{"compound": "PdNiAu2Sn6(010) surface", "space_group": "No. 14", "system": "12.8 Å film", "method": "PBEsol", "electron work function [eV]": 4.28}
{"compound": "ordered Ga0.5Al0.5As0.75Sb0.25", "space_group": "No. 156", "system": "neutral As-on-Al antisite defect (site 1 of 2), 32-atom cell, from the pure elements", "method": "HSE06", "remark": "doubtful: it includes the strain energy of another functional's geometry", "ΔE_f [eV]": 2.50}
{"compound": "Zr3Rh2PdAlIn2", "space_group": "No. 38", "method": "r2SCAN", "enthalpy of formation [eV atom⁻¹]": -0.81}
{"compound": "TiHf5Zr3", "space_group": "No. 189", "method": "PET-OMAD-S (machine-learned potential)", "enthalpy of formation [eV atom⁻¹]": 0.03}
{"compound": "AuZn4Ga", "space_group": "No. 123", "system": "Ga-site Ge, 1 in 4", "method": "r2SCAN", "DOS near E_F (about ±0.4 eV) [states/eV per atom]": 0.234}
{"compound": "L12 YbPd3", "method": "r2SCAN", "remark": "doubtful", "mean atomic volume [A^3/atom]": 17.0, "measured": "volume 16.48 Å³/atom (diffraction)"}
{"compound": "ordered Ga0.4Al0.6P0.8As0.2", "space_group": "No. 44", "method": "PBEsol", "remark": "without LO-TO splitting", "maximum zone-center phonon frequency (no LO-TO splitting) [1/cm]": 456}
{"compound": "Ag3Cu", "space_group": "P-6m2", "system": "Ni substituting for Cu, 1 in 9", "method": "HSE06", "DOS near E_F (about ±0.4 eV) [states/eV per atom]": 0.251}
{"compound": "Sc4Pd2AuGa(10-10) surface", "space_group": "No. 166", "system": "6.7 Å film", "method": "HSE06", "electron work function [eV]": 3.38}
{"compound": "HfCo2Al", "space_group": "Fm-3m", "system": "neutral Co-on-Al antisite, 32-atom cell", "method": "r2SCAN", "remark": "doubtful", "total magnetization of the cell [μB]": 10.89}
{"compound": "Zr3Zn4In2", "space_group": "C2/m", "system": "(010) surface, 8.8 Å film", "method": "SG4", "DOS near E_F (about ±0.2 eV) [states/eV per atom]": 0.797}
{"compound": "Hf2AuN", "space_group": "P63/mmc", "method": "HSE06", "DOS near E_F (about ±0.4 eV) [states/eV per atom]": 0.337}